formula; symmetry; functional; remark; energy of formation [eV/atom]; observed
monoclinic Nb2SnSrO8; C2/m, no. 12; HSE06; -; -2.54; -
rhombohedral BiK3F6; R3, no. 146; r²SCAN; -; -2.84; -
hexagonal PdNbSi; P-62m, no. 189; PBEsol; -; -0.71; -
rhombohedral SnNaAs; R3m, no. 160; MACE-MPA-0 (machine-learned potential); -; -0.34; -
orthorhombic Pt2Ta; Cmcm, no. 63; HSE06; doubtful: it includes the strain energy of another functional's geometry; -0.94; -
orthorhombic Al2MgBaSi; Imm2, no. 44; SCAN; doubtful: it includes the strain energy of another functional's geometry; -0.29; -
Sr2Mg2Pt2Si3Ge; C2; WC; -; -0.71; -
Cs2Li2SeTe; P4mm; SevenNet-0 (machine-learned potential); -; -1.13; -
Cu2InGaTe4; I-4; PBEsol; -; -0.22; -
orthorhombic ZnIrLaCa; Amm2, no. 38; HSE06; -; -0.49; -
In4Se3S2; C2/m; r²SCAN; -; -0.64; -
tetragonal CuAu; I4_1/amd, no. 141; LDA; doubtful: it includes the strain energy of another functional's geometry; -0.02; CuAu (P4/mmm): formation enthalpy -17.99 kJ/mol (320 K, liquid tin solution calorimetry)
Co6CuRuAl4; I4mm; PET-OMat-S (machine-learned potential); -; -0.24; -
orthorhombic Ti4ZrHfSc2Sb4; Amm2, no. 38; optB88-vdW; -; -0.59; -
HgBe4S5; I-4m2; r²SCAN; -; -0.99; -
Ag3Al5; Cmm2; HSE06; doubtful: it includes the strain energy of another functional's geometry; 0.00; -
LaRuSi; P4/nmm; SCAN; doubtful: it includes the strain energy of another functional's geometry; -0.85; -
monoclinic GaAcLi2Se3S; Cm, no. 8; r²SCAN; -; -1.57; -
hexagonal CuTi3Zr3Se2; P-62m, no. 189; r²SCAN; -; -0.76; -
cubic In2Cu6N; Fm-3m, no. 225; r²SCAN; -; 0.21; -
rhombohedral Na6SrF8; R-3, no. 148; PET-MAD-S 1.6 (machine-learned potential); -; -3.13; -
trigonal Lu2O2Se (lutetium oxyselenide); P-3m1, no. 164; MACE-MPA-0 (machine-learned potential); -; -3.26; -
Ni5PdCu2; I4/mmm; PET-OMat-S (machine-learned potential); -; 0.04; -
triclinic In2CuAgSeSTe2; P1, no. 1; LDA; doubtful: it includes the strain energy of another functional's geometry; -0.29; -